Simulation summary

DFT (PBEsol) run on CdSn3O4, two-dimensional structure, ΔL/L0 = +2% along the in-plane direction orthogonal to a shortest lattice vector, other dimensions clamped (remark: doubtful) finished: average electron effective mass = 2.25 m_0
SevenNet-0 (machine-learned potential) run on GaBNSb (space group #156) finished: volume = 16.1 Å³/atom
DFT (PBEsol) run on YBiAl2O6 (space group #155) finished: average electron effective mass = 0.37 m_0
DFT (PBEsol) run on beta-Si3N4 (space group #176), pressurized to 9 GPa (remark: without LO-TO splitting) finished: highest optical phonon frequency at Γ = 1082 cm-1 [measured: Si3N4 (beta, P63/m) at ambient pressure: highest zone-centre phonon 1045 cm⁻¹ (ceramic, 300 K, micro-Raman)]